Computed values

[r²SCAN] rock-salt GaTe (Fm-3m): near-Fermi-level density of states (DOS, window half-width ≈ 0.2 eV) = 0.400 states/eV per atom, ⟨v_F⟩ = 11.29 10⁵ m/s
[HSE06+BSE] monoclinic LuOF: index of refraction at 589 nm (excitons included) = 1.811
[r²SCAN] GaAlIn2S4 (I-42m): lowest zone-center optical phonon frequency (negative if imaginary) = 52.36 cm-1
[GGA-PBEsol] BiNa5F8 (C2/m) (remark: doubtful: it relaxed to a cell whose proportions differ from the given one's by over 8%): harmonic mean of the directional hole effective masses = 5.692 m0, Hill-averaged shear modulus G_H = 11.94 GPa, VRH-averaged elastic modulus E = 31.98 GPa, Poisson's ratio (Voigt–Reuss–Hill average) = 0.340, polycrystalline longitudinal sound velocity = 3.717 km/s
[HSE] GaCu4Sc (F-43m) (remark: without LO-TO splitting): ω_max(Γ) = 327 cm-1
[r²SCAN] TiBaP2S8 (P-3): atomic volume = 22.2 Å³ per atom
[DFT-LDA] PdSi (Pm-3m): atomic volume = 13.6 Å³ per atom [experiment: PdSi (Pnma): volume = 14.65 Å³/atom (diffraction)]
[WC] LaSc2RhZn2 (I4mm) (remark: doubtful: it includes the strain energy of another functional's geometry): formation energy per atom = -0.44 eV/atom
[PET-OMAD-S+D3(BJ) (machine-learned potential)] GaKGeSe4 (I-4): atomic volume = 26.9 Å³ per atom
[DFT-LDA] Hf8CN (Fm-3m) (remark: doubtful: it includes the strain energy of another functional's geometry): formation energy per atom = -0.56 eV/atom
[r²SCAN] PdTiTe4 (P-3m1): theoretical band gap = 0.00 eV
[HSE] Hg4Be2TeSe5 (Cm), (001) in-plane biaxial strain of -4.5%: cell length a = 6.903 Å, lattice parameter b = 11.80 Å, c = 7.048 Å, calculated density = 7.767 g/cc, mean nearest-neighbour distance = 2.339 Å, minimum first-shell distance around Te = 2.396 Å